With PBEsol, we obtain for niobium indium carbide MAX phase a cell volume per atom of 15.5 Å³ per atom.
When CaC2 (P-1) is measured, the volume is 16.32 Å³/atom (diffraction). With PET-OMAD-S+D3(BJ) (machine-learned potential), we obtain for CaC2-I (I4/mmm) a cell volume per atom of 14.9 Å³ per atom.
In experiments on Ge (Fd-3m) at ambient pressure, the volume is 22.64 Å³/atom (298 K, diffraction). Calculations on germanium (at 1 GPa) with LDA yield a cell volume per atom of 22.5 Å³ per atom.
With rev-vdW-DF2, we obtain for InB3N4 (No. 215) a cell volume per atom of 8.2 Å³ per atom.
With PBEsol, we obtain for D022 vanadium trialuminide (-1.6% uniaxial strain along [110]) a cell volume per atom of 14.2 Å³ per atom.
As measured, unstrained ZnTe (F-43m) has a volume of 28.22 Å³/atom (diffraction). Calculations on zinc telluride (+1% uniaxial strain along [111]) with bond-order (force field) yield a cell volume per atom of 27.5 Å³ per atom.
Experiment gives unstrained CdO (Fm-3m) a volume of 12.94 Å³/atom (diffraction). With PBE+D3(BJ), we obtain for rock-salt cadmium oxide (+0.75% biaxial strain in the (111) plane) a cell volume per atom of 13.5 Å³ per atom.
With PET-OMat-S (machine-learned potential), we obtain for B2AsSb (No. 115) a cell volume per atom of 16.2 Å³ per atom.
Measurements on unstrained ZnS (F-43m) find a volume of 19.78 Å³/atom (diffraction). With r2SCAN, we obtain for sphalerite (zinc sulfide) (+1.5% biaxial strain in the (001) plane) a cell volume per atom of 19.8 Å³ per atom.
With r2SCAN, we obtain for lithium zirconium nitride (No. 164) (+1.6% biaxial strain in the (0001) plane) a cell volume per atom of 10.4 Å³ per atom.
With rSCAN, we obtain for LuPd2Si2 (I4/mmm) a cell volume per atom of 16.5 Å³ per atom.
As measured, unstrained NiAs (P63/mmc) has a volume of 14.07 Å³/atom (diffraction). With PBE, we obtain for nickeline (nickel arsenide) (No. 194) (+2% biaxial strain in the (11-20) plane) a cell volume per atom of 14.8 Å³ per atom.
With PBE, we obtain for ordered Al0.5In0.5Sb (No. 115) a cell volume per atom of 33.5 Å³ per atom.
Measurements on NaNO3 (R-3c) find a volume of 12.48 Å³/atom (293 K, diffraction). With MACE-MPA-0 (machine-learned potential), we obtain for nitratine (NaNO3) (R-3c) a cell volume per atom of 13.3 Å³ per atom.
With PBE, we obtain for BGaP2 (P-4m2) a cell volume per atom of 16.1 Å³ per atom.
Experiment gives OsSe2 (Pa-3) a volume of 17.52 Å³/atom (diffraction). With PBEsol, we obtain for osmium diselenide (No. 205) a cell volume per atom of 17.5 Å³ per atom.
With PBE, we obtain for ordered Hf0.5Ti0.5N (No. 187) a cell volume per atom of 10.8 Å³ per atom.
Experimentally, Cs2PbCl6 (Fm-3m) has a volume of 31.39 Å³/atom (diffraction). With PBEsol, we obtain for Cs2PbCl6 (Fm-3m) a cell volume per atom of 31.4 Å³ per atom.
Measurements on unstrained Ti (P63/mmc) find a volume of 17.66 Å³/atom (diffraction). With WC, we obtain for hcp titanium (-1.6% biaxial strain in the (0001) plane) a cell volume per atom of 16.5 Å³ per atom.
Experimentally, ScS (Fm-3m) at ambient pressure has a volume of 17.23 Å³/atom (diffraction). With PBEsol, we obtain for rock-salt scandium monosulfide (at 5 GPa) a cell volume per atom of 16.3 Å³ per atom.
In the lab, unstrained CaSi (Cmcm) shows a volume of 24.22 Å³/atom (diffraction). Calculations on CrB-type calcium monosilicide (-0.8% biaxial strain in the (001) plane) with optB86b-vdW yield a cell volume per atom of 23.0 Å³ per atom.
Calculations on Ta3Al (No. 194) with r2SCAN yield a cell volume per atom of 17.6 Å³ per atom.
Measurements on ZnO (P63mc) find a volume of 11.90 Å³/atom (293 K, diffraction). With LDA, we obtain for zinc oxide a cell volume per atom of 11.2 Å³ per atom.
Measurements on NbRu2Al (Fm-3m) find a volume of 14.43 Å³/atom (diffraction). Calculations on NbRu2Al (Fm-3m) with PET-OMAD-S (machine-learned potential) yield a cell volume per atom of 14.3 Å³ per atom.